Calculated properties

At the r²SCAN level, AlIn2N3 (space group Cmc2_1, orthorhombic) shows a mean atomic volume of 13.6 Å^3/atom. At the GGA-PBE level, ZrPtSiGe (space group Pmn2_1, orthorhombic) shows a mean atomic volume of 17.4 Å^3/atom. At the optB88-vdW level, PtAu (space group P4/mmm, tetragonal) shows a mean atomic volume of 16.9 Å^3/atom. At the MACE-MPA-0 (machine-learned potential) level, orthorhombic iridium monosilicide shows a mean atomic volume of 14.4 Å^3/atom. In the lab, it shows a volume of 13.99 Å³/atom (diffraction). According to GGA-PBEsol, chalcopyrite copper thiogallate (space group I-42d, tetragonal) has a mean atomic volume of 18.6 Å^3/atom. Experiment gives it a volume of 18.75 Å³/atom (diffraction). According to MACE-MPA-0 (machine-learned potential), ordered Ga0.5In0.5P (space group Pm, monoclinic) has a mean atomic volume of 23.8 Å^3/atom. According to PET-OMAD-S (machine-learned potential), IrAgSi2 (space group Pmn21) has a mean atomic volume of 15.1 Å^3/atom. At the MACE-MPA-0 (machine-learned potential) level, RbFe2Bi2 (space group I4/mmm) shows a mean atomic volume of 25.6 Å^3/atom. At the GFN1-xTB (tight binding) level, GaAl3As4 (space group Cc) shows a mean atomic volume of 22.2 Å^3/atom. According to GGA-PBEsol, Ba4Cl5F3 (space group Pm, monoclinic) has a mean atomic volume of 24.7 Å^3/atom. According to MEAM (force field), hexagonal close-packed yttrium has a mean atomic volume of 33.2 Å^3/atom. When it is measured, the volume is 33.18 Å³/atom (diffraction). According to PBE+D3(BJ), Bi4AsTe4Br (space group C2/m, monoclinic) has a mean atomic volume of 31.9 Å^3/atom. According to MACE-MPA-0 (machine-learned potential), CdZnTe2 (space group R3m) has a mean atomic volume of 33.2 Å^3/atom. According to r²SCAN, YScF6 (space group C2, monoclinic) has a mean atomic volume of 18.5 Å^3/atom. According to r2SCAN+rVV10, rock-salt indium mononitride (space group Fm-3m, cubic) has a mean atomic volume of 12.6 Å^3/atom. Measurements on InN (P63mc) find a volume of 15.39 Å³/atom (diffraction). At the MACE-MPA-0 (machine-learned potential) level, Sc6FeSb2 (space group P-62m, hexagonal) shows a mean atomic volume of 22.0 Å^3/atom. As measured, it has a volume of 21.81 Å³/atom (diffraction). According to GGA-PBEsol, rhombohedral barium metatitanate has a mean atomic volume of 12.7 Å^3/atom. Experimentally, it has a volume of 12.85 Å³/atom (diffraction). At the PET-OMAD-S (machine-learned potential) level, Pb3Sn (space group C2/m) (remark: doubtful) shows a mean atomic volume of 29.1 Å^3/atom. At the PBE+D3 level, ordered AlSb0.5As0.5 (space group P-4m2, tetragonal) shows a mean atomic volume of 26.2 Å^3/atom. At the SevenNet-0 (machine-learned potential) level, Cs2PO3F (space group Pnma) shows a mean atomic volume of 22.2 Å^3/atom. Experiment gives it a volume of 20.65 Å³/atom (100 K, diffraction). At the LDA level, TaWMoAsP2 (space group Cm, monoclinic) shows a mean atomic volume of 15.0 Å^3/atom. At the LDA level, GeSnSiN4 (space group I2_12_12_1, orthorhombic) shows a mean atomic volume of 11.4 Å^3/atom. At the MACE-MPA-0 (machine-learned potential) level, TiAlO3 (space group R3c, rhombohedral) shows a mean atomic volume of 9.6 Å^3/atom. According to MACE-MPA-0 (machine-learned potential), LuInScAlO6 (space group R3, rhombohedral) has a mean atomic volume of 11.7 Å^3/atom.